Within RPBE, VOTe (space group Pmn21) is found to have a density of electronic states g(E) within roughly 0.2 eV on either side of the Fermi level of 0.579 states/eV per atom, an electron spin polarization in an energy window around EF of 44.41 % and a largest local spin magnetic moment μ_spin of 1.795 μB. AgAl (space group P-6m2) was studied in GGA-PBE, where its density of electronic states g(E) within roughly 0.2 eV on either side of the Fermi level equals 0.258 states/eV per atom and its average band velocity magnitude at EF equals 9.946 10⁵ m/s. A free-standing 2D crystal of MnSiS3 was studied in LDA, where its density of electronic states g(E) within roughly 0.2 eV on either side of the Fermi level equals 0.418 states/eV per atom, its electron spin polarization in an energy window around EF equals -45.70 % and its largest local spin magnetic moment μ_spin equals 2.628 μB. WHfSe4 (space group P3m1) was studied in rVV10, where its density of electronic states g(E) within roughly 0.2 eV on either side of the Fermi level equals 0.323 states/eV per atom. Within GGA-PBE, Fe3CoB4 (space group Pm) ([010] axis strained uniaxially by +1.5%) is found to have a density of electronic states g(E) within roughly 0.2 eV on either side of the Fermi level of 0.713 states/eV per atom, an electron spin polarization in an energy window around EF of -72.91 %, a largest local spin magnetic moment μ_spin of 1.270 μB, a total energy per atom referenced to zero strain of 1.528 meV/atom and a uniaxial stress (tension positive) of 4.059 GPa. Within r²SCAN, breithauptite (nickel antimonide) ((0001) in-plane biaxial strain of +2%, no out-of-plane cell relaxation) is found to have a density of electronic states g(E) within roughly 0.2 eV on either side of the Fermi level of 0.524 states/eV per atom, an average band velocity magnitude at EF of 5.988 10⁵ m/s, a total energy per atom referenced to zero strain of 11.78 meV/atom and an average in-plane stress (tensile positive) of 5.256 GPa. IrRh (space group P-3m1) was studied in vdW-DF-cx, where its density of electronic states g(E) within roughly 0.2 eV on either side of the Fermi level equals 1.433 states/eV per atom. bcc aluminum was studied in GGA-PBEsol, where its density of electronic states g(E) within roughly 0.2 eV on either side of the Fermi level equals 0.417 states/eV per atom and its average band velocity magnitude at EF equals 16.38 10⁵ m/s. Fe3Pt2Co3 (space group P-4m2) (+1% biaxial strain in the (001) plane, other dimensions held) was studied in GGA-PBEsol, where its density of electronic states g(E) within roughly 0.2 eV on either side of the Fermi level equals 1.010 states/eV per atom, its electron spin polarization in an energy window around EF equals -62.05 % and its largest local spin magnetic moment μ_spin equals 2.752 μB. Nb2RuCu (space group P4/mmm) (ε = -3% along [001], all other strain components zero) was studied in GGA-PBEsol, where its density of electronic states g(E) within roughly 0.2 eV on either side of the Fermi level equals 0.772 states/eV per atom, its average band velocity magnitude at EF equals 3.140 10⁵ m/s, its total energy per atom referenced to zero strain equals 11.71 meV/atom and its uniaxial stress (tension positive) equals -8.244 GPa. SbGaPAs (space group Pmm2) was studied in LDA, where its density of electronic states g(E) within roughly 0.2 eV on either side of the Fermi level equals 0.467 states/eV per atom and its average band velocity magnitude at EF equals 5.497 10⁵ m/s. HfTa2C3 (space group P-3m1) (-2.4% equibiaxial strain in (0001)) was studied in GGA-PBE, where its density of electronic states g(E) within roughly 0.2 eV on either side of the Fermi level equals 0.282 states/eV per atom, its total energy per atom referenced to zero strain equals 27.07 meV/atom and its average in-plane stress (tensile positive) equals -15.38 GPa. Pt4Ni2Ge3 (space group Amm2) ([001] axis strained uniaxially by +0.5%) was studied in GGA-PBEsol (remark: doubtful), where its density of electronic states g(E) within roughly 0.2 eV on either side of the Fermi level equals 0.274 states/eV per atom. Cu3Bi3Sn2 (space group P4mm) (lattice parameters set to Cu3In3Sn2 values) was studied in RPBE (remark: doubtful), where its density of electronic states g(E) within roughly 0.2 eV on either side of the Fermi level equals 0.445 states/eV per atom. Within GGA-PBE, vanadium aluminum carbide MAX phase (space group P63/mmc) (+2% equibiaxial strain in (0001)) is found to have a density of electronic states g(E) within roughly 0.2 eV on either side of the Fermi level of 0.595 states/eV per atom, a total energy per atom referenced to zero strain of 9.452 meV/atom and an average in-plane stress (tensile positive) of 6.278 GPa. W4Pt3 (space group Fmm2) (lattice parameters set to W4Ag3 values) was studied in GGA-PBE, where its density of electronic states g(E) within roughly 0.2 eV on either side of the Fermi level equals 0.779 states/eV per atom. InTe3 (space group R3m) was studied in GGA-PBEsol, where its density of electronic states g(E) within roughly 0.2 eV on either side of the Fermi level equals 0.626 states/eV per atom. Ag (silver) (space group Fm-3m) ([001] axis strained uniaxially by +1%) was studied in GGA-PBEsol, where its density of electronic states g(E) within roughly 0.2 eV on either side of the Fermi level equals 0.262 states/eV per atom, its average band velocity magnitude at EF equals 14.21 10⁵ m/s, its total energy per atom referenced to zero strain equals -0.098 meV/atom and its uniaxial stress (tension positive) equals 0.279 GPa. InGaNAs (space group P3m1) (+0.5% biaxial strain in the (11-20) plane) was studied in GGA-PBEsol, where its density of electronic states g(E) within roughly 0.2 eV on either side of the Fermi level equals 0.111 states/eV per atom, its total energy per atom referenced to zero strain equals 0.306 meV/atom and its average in-plane stress (tensile positive) equals 0.759 GPa. Within LDA (VWN), RuCoNi2 (space group F-43m) (lattice parameters set to MnCoNi2 values) is found to have a density of electronic states g(E) within roughly 0.2 eV on either side of the Fermi level of 2.049 states/eV per atom, an average band velocity magnitude at EF of 1.362 10⁵ m/s, an electron spin polarization in an energy window around EF of 1.46 % and a largest local spin magnetic moment μ_spin of 1.258 μB. Within GGA-PBE, LiPtF6 (space group R-3) ([0001] axis strained uniaxially by -1%) is found to have a density of electronic states g(E) within roughly 0.2 eV on either side of the Fermi level of 1.006 states/eV per atom, a total energy per atom referenced to zero strain of 0.164 meV/atom and a uniaxial stress (tension positive) of -0.372 GPa. Within GGA-PBE, In3PSb2 (space group P3m1) is found to have a density of electronic states g(E) within roughly 0.2 eV on either side of the Fermi level of 0.051 states/eV per atom, a Hill shear modulus of 21.04 GPa, an isotropic Young's modulus in the Voigt–Reuss–Hill (VRH) scheme of 54.03 GPa, a C11 of 72.15 GPa, a C12 of 27.82 GPa and a C13 of 23.66 GPa. Within revPBE, TaNb2P3 (space group P-3m1) is found to have a density of electronic states g(E) within roughly 0.2 eV on either side of the Fermi level of 0.725 states/eV per atom. Hg (space group P6/mmm) (+1.6% uniaxial strain along [0001], other dimensions held) was studied in WC (remark: doubtful), where its density of electronic states g(E) within roughly 0.2 eV on either side of the Fermi level equals 0.184 states/eV per atom. Within PW91, Tl4C3 (space group R-3m) is found to have a density of electronic states g(E) within roughly 0.2 eV on either side of the Fermi level of 0.172 states/eV per atom. Within LDA, Ni (nickel) (space group Fm-3m) (ε = +1.6% along [001], all other strain components zero) is found to have a density of electronic states g(E) within roughly 0.2 eV on either side of the Fermi level of 1.718 states/eV per atom, an average band velocity magnitude at EF of 2.764 10⁵ m/s, an electron spin polarization in an energy window around EF of -79.12 % and a largest local spin magnetic moment μ_spin of 0.643 μB. In the lab, unstrained Ni (Fm-3m) shows an ordered moment of 0.62 μB (for Ni, neutron scattering). TaNb2N3 (space group Amm2) (+1.5% uniaxial strain along [100]) was studied in GGA-PBEsol, where its density of electronic states g(E) within roughly 0.2 eV on either side of the Fermi level equals 0.075 states/eV per atom, its total energy per atom referenced to zero strain equals 5.454 meV/atom and its uniaxial stress (tension positive) equals 11.19 GPa. Within PBE+D3(BJ), TaReSe4 (space group P-6m2) (at 2 GPa) is found to have a density of electronic states g(E) within roughly 0.2 eV on either side of the Fermi level of 0.746 states/eV per atom. Within AM05, ordered Si0.5Ge0.5 (space group R3m) (lattice parameters set to SiSn values) (remark: doubtful) is found to have a density of electronic states g(E) within roughly 0.2 eV on either side of the Fermi level of 0.034 states/eV per atom. Within PBE+SOC, ordered Hg0.75Cd0.25 (space group P63/mmc) (remark: doubtful) is found to have a density of electronic states g(E) within roughly 0.2 eV on either side of the Fermi level of 0.291 states/eV per atom. Within r²SCAN, PbAl (space group R-3m) (remark: doubtful: the k-mesh, or the interpolation on it, may be too coarse) is found to have a density of electronic states g(E) within roughly 0.2 eV on either side of the Fermi level of 0.448 states/eV per atom and an average band velocity magnitude at EF of 13.14 10⁵ m/s. VWSi4 (space group C2/m) ([010] axis strained uniaxially by +3%) was studied in GGA-PBEsol, where its density of electronic states g(E) within roughly 0.2 eV on either side of the Fermi level equals 0.324 states/eV per atom, its total energy per atom referenced to zero strain equals 8.676 meV/atom and its uniaxial stress (tension positive) equals 7.253 GPa.